DFT-r2SCAN gives SnSi5C2 (Cm, no. 8) a lattice parameter a of 12.05 Å, a cell length b of 3.555 Å, a cell parameter along the c axis of 6.197 Å, a ρ of 3.595 g/cc, a mean nearest-neighbor separation of 2.043 Å and a cell angle beta (conventional cell) of 99.71 degrees. In experiments on Cd2Sb2O7 (Fd-3m), a = 10.257 Å (powder, X-ray diffraction). DFT-PBEsol gives Cd2Sb2O7 (Fd-3m) (remark: doubtful) a lattice parameter a of 10.33 Å.